| formula | space group | system | theory | remark | atomic volume [Å³ per atom] | experimental value |
|---|---|---|---|---|---|---|
| Ga8Y3 | Immm, orthorhombic | - | PBEsol | - | 19.4 | - |
| CuGaSi | F-43m | - | r²SCAN | - | 15.8 | - |
| ordered InP0.75As0.25 | Cm, monoclinic | +1% (001) biaxial strain | PBEsol | - | 26.3 | - |
| MoSb2 | Pnnm, orthorhombic | - | PBE | - | 23.9 | - |
| CdO6Pt3 | Cmmm, orthorhombic | - | rSCAN | - | 11.8 | - |
| NbO4Y | Cmmm, orthorhombic | - | PBE | - | 13.5 | NbO4Y (C2/c): volume = 12.22 Å³/atom (diffraction) |
| HfO4W | P4/mmm, tetragonal | +2% (110) biaxial strain | PET-MAD-S 1.6 (machine-learned potential) | - | 10.6 | - |
| MnS2 | Pnma, orthorhombic | +0.8% (001) biaxial strain | PET-OMat-S (machine-learned potential) | doubtful: it relaxed to a cell whose proportions differ from the given one's by over 8% | 17.5 | unstrained MnS2 (Pa-3): volume = 18.76 Å³/atom (diffraction) |
| ordered Si0.5Ge0.5 | P2_1/m, monoclinic | - | MACE-MPA-0 (machine-learned potential) | - | 21.7 | - |
| ordered Cd0.1Zn0.9 | Amm2, orthorhombic | under an applied pressure of 2.5 GPa | r²SCAN | - | 14.6 | - |
| C2NbW | P-6m2, hexagonal | - | PET-MAD-S 1.6 (machine-learned potential) | - | 12.6 | - |
| Pb8SeTe7 | C2/m | +0.8% uniaxial strain along [010] | PBE | - | 34.8 | - |
| Pt | Fm-3m | - | PBE | - | 15.6 | volume = 15.08 Å³/atom (diffraction) |
| Sr2NiTeO6 | I4/m | -1% uniaxial strain along [001] | MACE-MPA-0 (machine-learned potential) | not the ground state | 13.0 | unstrained Sr2NiTeO6 (C2/m): volume = 12.34 Å³/atom (diffraction) |
| Ti4ZnGeC2 | P-6m2 | +2% biaxial strain in the (10-10) plane | PET-MAD-S 1.6 (machine-learned potential) | - | 13.8 | - |
| C2PbV4Zn | P-6m2, hexagonal | - | PBE | - | 13.3 | - |
| Al3B5N8 | Pm, monoclinic | - | PBE+D3(BJ) | - | 10.1 | - |
| Pb3SnSe2Te2 | Pmmm | - | PBEsol | - | 30.5 | - |
| CGa2O | P3m1, trigonal | - | r²SCAN | - | 12.3 | - |
| Mg2ZnCl6 | C2/m | +1% biaxial strain in the (001) plane | MACE-MPA-0+D3(BJ) (machine-learned potential) | - | 21.9 | - |
| AgAlCu | P3m1, trigonal | under an applied pressure of 9 GPa | PBEsol | - | 13.6 | - |
| ordered Sn0.5Si0.5O2 | Pmmm, orthorhombic | under an applied pressure of 20 GPa | PBE | - | 9.6 | - |
| 4H-S2Sn | P6_3mc, hexagonal | - | PBE+D3(BJ) | - | 22.6 | - |
| elpasolite Cl6Cs2LiY | - | -1% (110) biaxial strain | PBE | - | 29.5 | unstrained Cl6Cs2LiY (Fm-3m): volume = 28.82 Å³/atom (diffraction) |